Simulation summary

Sr2GeO2Te2 (C2/m, No. 12) was studied in PBEsol, where its volume equals 22.6 Å³ per atom.
Nb2Co2GaSb (I-42d, No. 122) was studied in PBEsol, where its volume equals 16.1 Å³ per atom.
Sr2Au6Sn (C2/m, No. 12) was studied in PET-OMat-S (machine-learned potential), where its volume equals 23.7 Å³ per atom.
NbSnSSe3 (Cm) was studied in rev-vdW-DF2, where its volume equals 24.2 Å³ per atom.
Cu6Se (R-3m, No. 166) was studied in PBEsol, where its volume equals 12.6 Å³ per atom.
Within Stillinger-Weber (force field), CdHg4SeTe4 (Imm2, No. 44) is found to have a volume of 32.5 Å³ per atom.
BaLaCuS2Te (Cmcm, No. 63) was studied in PBEsol, where its volume equals 28.6 Å³ per atom.
Within WC, RbIn3I4 (Cmmm, No. 65) is found to have a volume of 41.5 Å³ per atom.
Within PET-OMAD-S (machine-learned potential), Na4Al4As3P (P1, No. 1) is found to have a volume of 22.7 Å³ per atom.
Ag2ZnGeSe3Te (Amm2) was studied in PET-OMAD-S (machine-learned potential), where its volume equals 25.6 Å³ per atom.
As measured, unstrained Ba2LaRuO6 (P-1) has a volume of 15.59 Å³/atom (diffraction). Within r2SCAN, Ba2LaRuO6 (R-3) (+3% uniaxial strain along [0001]) is found to have a volume of 15.8 Å³ per atom.
VGa2 (P6_222, No. 180) was studied in PBEsol, where its volume equals 14.6 Å³ per atom.